Simulation summary

- HfSe2 (hafnium diselenide), two-dimensional structure: HSE06@PBE calculated smallest direct gap 2.366 eV
- ordered Hf0.5Zr0.25Ti0.25S2 [P-42m], at 5 GPa: LDA (remark: doubtful) hole mass (harmonic mean over directions) 0.727 m_e
- ordered CaZr0.5Ti0.5O3 [I4/m]: r2SCAN calculated smallest direct gap 3.395 eV
- InGa2Al3As6 [Pm], +3% shear strain between [010] and [001]: PBEsol energy relative to the unstrained cell 2.203 meV/atom, shear stress 0.994 GPa
- MnFe2Co [Pmmm]: PBE (remark: doubtful) density of states within about 0.2 eV of the Fermi level 1.067 states/eV per atom, mean Fermi velocity 2.879 10⁵ m/s, spin polarisation near the Fermi level -14.66 %, largest spin moment on one atom 2.197 μB
- β-digallium triselenide, -0.5% biaxial strain in the (100) plane: HSE06@PBE calculated band gap 1.8 eV; vs experiment: unstrained Ga2Se3 (β, Cc): band gap = 1.96 eV (300 K, indirect, electroabsorption)
- ZrNb5CN5 [P4mm], +1.6% uniaxial strain along [001]: MACE-MPA-0 (machine-learned potential) energy relative to the unstrained cell 2.775 meV/atom, uniaxial stress, positive in tension 4.740 GPa
- LaLuO3 (lanthanum lutetium oxide) [P2_1/m]: HSE06@PBE calculated smallest direct gap 6.022 eV; vs experiment: LaLuO3 (perovskite, Pnma): optical gap = 5.6 eV
- MnFeCo2Ni4 [Pmm2], -2% uniaxial strain along [100]: r2SCAN net magnetic moment 1.6 μB/atom
- CaSnPbCl6 [P312], -1.2% biaxial strain in the (0001) plane: HSE06@PBE calculated band gap 3.8 eV
- I2O5 (diiodine pentoxide) [P2_1/c]: SCAN calculated band gap 3.1 eV
- Mg3Na2P2S [P4/mmm], -2.4% biaxial strain in the (001) plane: SevenNet-0 (machine-learned potential) lowest optical phonon at the zone centre (negative if imaginary) -43.62 cm⁻¹
- α-silicon nitride, +1.5% biaxial strain in the (0001) plane: HSE06@PBE calculated band gap 5.8 eV; vs experiment: unstrained Si3N4 (P31c): optical gap = 5.6 eV (powder, diffuse reflectance edge)
- Fe5Co4Pt2Ni3 [P4mm]: PBE lattice constant a 2.885 Å, lattice constant c 20.28 Å, density 10.64 g/cm³, mean distance to the nearest neighbour 2.462 Å, shortest distance from Pt to its first shell of neighbours 2.635 Å, longest distance from Pt to its first shell of neighbours 3.014 Å
- Na2SnCSiO7 [P2_1/m]: PBEsol volume 13 Å³/atom
- ordered Hf0.5Zr0.5O2 [Pc], +0.5% uniaxial strain along [100]: PBE energy relative to the unstrained cell 0.224 meV/atom, uniaxial stress, positive in tension 1.135 GPa
- Cd3SSeTe [I4mm]: PET-OMat-S (machine-learned potential) volume 25 Å³/atom
- KLaTi2O6 [Amm2]: PBE longest distance from Ti to its first shell of neighbours 2.088 Å
- LiNiOS [R3m], at 4 GPa: PBE volume 11 Å³/atom
- ordered ZnS0.6Se0.4 [R3m]: optB88-vdW hole mass (harmonic mean over directions) 0.344 m_e
- rock-salt sodium iodide, -0.5% biaxial strain in the (111) plane: PBE hole mass (harmonic mean over directions) 0.834 m_e, energy relative to the unstrained cell 0.149 meV/atom, mean in-plane stress, positive in tension -0.136 GPa
- CdS (cadmium sulphide) [P6_3mc]: GLLB-SC calculated band gap 2.3 eV; vs experiment: CdS (phase not stated): band gap = 2.4 eV (bulk crystal)
- CsO3Cl [Pmn2_1], +1.5% biaxial strain in the (100) plane: LDA (remark: doubtful) hole mass (harmonic mean over directions) 2.721 m_e
- SrNb2C2 [P2/m], -1% biaxial strain in the (010) plane: SevenNet-l3i5 (machine-learned potential) volume 18 Å³/atom